{"compound": "rhombohedral ordered Mg₀.₅Zn₀.₅Se₀.₂₅Te₀.₇₅", "space_group": "R3m, no. 160", "method": "PET-OMAD-S (machine-learned potential)", "elastic stiffness c44 [GPa]": 12.42, "Poisson's ratio (Hill)": 0.342, "polycrystalline P-wave velocity [km s⁻¹]": 3.716, "isotropic aggregate VS [km s⁻¹]": 1.822, "Debye temperature (elastic) [K]": 198.7}
{"compound": "hexagonal TaCo₆Ge₆", "space_group": "P6/mmm, no. 191", "method": "SevenNet-0 (machine-learned potential)", "elastic stiffness c44 [GPa]": 24.39, "Poisson's ratio (Hill)": 0.393, "polycrystalline P-wave velocity [km s⁻¹]": 4.999, "isotropic aggregate VS [km s⁻¹]": 2.095, "Debye temperature (elastic) [K]": 299.6}
{"compound": "trigonal ordered CGe₂.₅Si₂.₅", "space_group": "P3m1, no. 156", "method": "MACE-MPA-0 (machine-learned potential)", "elastic stiffness c44 [GPa]": 34.53}
{"compound": "tetragonal LaYAl₂O₆", "space_group": "P4/mmm, no. 123", "method": "SevenNet-0 (machine-learned potential)", "elastic stiffness c44 [GPa]": 112.8}
{"compound": "tetragonal MgCu₂SnTe₄", "space_group": "I4̄, no. 82", "method": "PET-OMat-S (machine-learned potential)", "elastic stiffness c44 [GPa]": 23.24, "Poisson's ratio (Hill)": 0.324, "polycrystalline P-wave velocity [km s⁻¹]": 3.485, "isotropic aggregate VS [km s⁻¹]": 1.777, "Debye temperature (elastic) [K]": 189.4}
{"compound": "rhombohedral ordered Cd₀.₅Zn₀.₅O", "space_group": "R3m, no. 160", "method": "SevenNet-0 (machine-learned potential)", "elastic stiffness c44 [GPa]": 20.03, "Poisson's ratio (Hill)": 0.389, "polycrystalline P-wave velocity [km s⁻¹]": 4.863, "isotropic aggregate VS [km s⁻¹]": 2.074, "Debye temperature (elastic) [K]": 285.4}
{"compound": "tetragonal Lu₄Sb₂O", "space_group": "I4/mmm, no. 139", "method": "MACE-MPA-0 (machine-learned potential)", "remark": "doubtful: it relaxed to a cell whose proportions differ from the given one's by over 8%", "elastic stiffness c44 [GPa]": 0.70}
{"compound": "In2SbAlAs4", "space_group": "P3m1", "method": "PET-OMat-S (machine-learned potential)", "elastic stiffness c44 [GPa]": 18.08}
{"compound": "hexagonal RbPb₂AsBr₂", "space_group": "P6̄m2, no. 187", "method": "DFT (PBE)", "elastic stiffness c44 [GPa]": 14.81, "Poisson's ratio (Hill)": 0.299, "polycrystalline P-wave velocity [km s⁻¹]": 2.674, "isotropic aggregate VS [km s⁻¹]": 1.431, "Debye temperature (elastic) [K]": 145.8}
{"compound": "alpha-cristobalite silicon dioxide", "method": "rigid-ion Morse (force field)", "elastic stiffness c44 [GPa]": 69.62, "Poisson's ratio (Hill)": -0.149, "polycrystalline P-wave velocity [km s⁻¹]": 5.248, "isotropic aggregate VS [km s⁻¹]": 3.944, "Debye temperature (elastic) [K]": 532.2, "experimental value": "C44 67.2 GPa (single crystal, Brillouin scattering), Poisson's ratio -0.166 (α-cristobalite, 298 K, isotropic aggregate average from single-crystal elastic constants), Debye temperature 475 K (cristobalite, low-temperature limit); SiO2 (amorphous, fused quartz): transverse speed of sound 3765 m/s (293 K); SiO2 (α-quartz, P3121): longitudinal speed of sound 6030 m/s (isotropic average, natural mineral)"}
{"compound": "tetragonal Hg₂HfSe₄", "space_group": "I4̄, no. 82", "method": "PET-OMAD-S (machine-learned potential)", "elastic stiffness c44 [GPa]": 14.70, "Poisson's ratio (Hill)": 0.298, "polycrystalline P-wave velocity [km s⁻¹]": 2.249, "isotropic aggregate VS [km s⁻¹]": 1.206, "Debye temperature (elastic) [K]": 132.1}
{"compound": "Cd6S2Se3Te", "space_group": "P3m1", "method": "MACE-MPA-0 (machine-learned potential)", "elastic stiffness c44 [GPa]": 11.56, "Poisson's ratio (Hill)": 0.352, "polycrystalline P-wave velocity [km s⁻¹]": 3.373, "isotropic aggregate VS [km s⁻¹]": 1.610, "Debye temperature (elastic) [K]": 173.6}
{"compound": "rhombohedral AuInSTe", "space_group": "R3m, no. 160", "method": "PET-OMAD-S (machine-learned potential)", "elastic stiffness c44 [GPa]": 3.06}
{"compound": "AlVO3", "space_group": "R3c", "method": "PET-OMat-S (machine-learned potential)", "elastic stiffness c44 [GPa]": 83.79, "Poisson's ratio (Hill)": 0.311, "polycrystalline P-wave velocity [km s⁻¹]": 8.764, "isotropic aggregate VS [km s⁻¹]": 4.588, "Debye temperature (elastic) [K]": 715.8}
{"compound": "rhombohedral Ti₄W₂AlSn", "space_group": "R3̄m, no. 166", "method": "SevenNet-l3i5 (machine-learned potential)", "elastic stiffness c44 [GPa]": 12.86}
{"compound": "hexagonal RbSn₂AsBr₂", "space_group": "P6̄m2, no. 187", "method": "DFT (PBE)", "elastic stiffness c44 [GPa]": 15.09, "Poisson's ratio (Hill)": 0.312, "polycrystalline P-wave velocity [km s⁻¹]": 3.026, "isotropic aggregate VS [km s⁻¹]": 1.582, "Debye temperature (elastic) [K]": 163.8}
{"compound": "tetragonal Al₃As₂Sb", "space_group": "I4̄m2, no. 119", "system": "on the lattice of Ga3As2Sb", "method": "PET-MAD-S 1.6 (machine-learned potential)", "elastic stiffness c44 [GPa]": 46.72, "Poisson's ratio (Hill)": 0.268, "polycrystalline P-wave velocity [km s⁻¹]": 5.296, "isotropic aggregate VS [km s⁻¹]": 2.983, "Debye temperature (elastic) [K]": 338.9}
{"compound": "rhombohedral CsHgAs₃O₆", "space_group": "R3, no. 146", "method": "MACE-MPA-0 (machine-learned potential)", "elastic stiffness c44 [GPa]": 4.85, "Poisson's ratio (Hill)": 0.414, "polycrystalline P-wave velocity [km s⁻¹]": 2.521, "isotropic aggregate VS [km s⁻¹]": 0.965, "Debye temperature (elastic) [K]": 117.2}
{"compound": "WAs2", "space_group": "I4/mmm", "method": "PBE+D3(BJ)", "remark": "doubtful: it relaxed to a cell whose proportions differ from the given one's by over 8%", "elastic stiffness c44 [GPa]": -15.27}
{"compound": "rhombohedral InAlS₃", "space_group": "R32, no. 155", "method": "MACE-MPA-0+D3(BJ) (machine-learned potential)", "elastic stiffness c44 [GPa]": 27.58, "Poisson's ratio (Hill)": 0.344, "polycrystalline P-wave velocity [km s⁻¹]": 5.776, "isotropic aggregate VS [km s⁻¹]": 2.820, "Debye temperature (elastic) [K]": 351.0}
{"compound": "fcc lanthanum", "method": "revTPSS", "elastic stiffness c44 [GPa]": 22.08, "experimental value": "C44 18 GPa (fcc)"}
{"compound": "rhombohedral AgFeC₂O₆", "space_group": "R3̄, no. 148", "method": "PET-OMat-S (machine-learned potential)", "remark": "not the ground state", "elastic stiffness c44 [GPa]": 17.42}
{"compound": "trigonal AlBN₂", "space_group": "P3m1, no. 156", "method": "PET-OMAD-S (machine-learned potential)", "elastic stiffness c44 [GPa]": 123.3}
{"compound": "rhombohedral ordered Mg₀.₅Hg₀.₅Ac₂Ge", "space_group": "R3̄m, no. 166", "method": "PET-OMat-S (machine-learned potential)", "elastic stiffness c44 [GPa]": 12.74, "Poisson's ratio (Hill)": 0.358, "polycrystalline P-wave velocity [km s⁻¹]": 2.672, "isotropic aggregate VS [km s⁻¹]": 1.258, "Debye temperature (elastic) [K]": 133.2}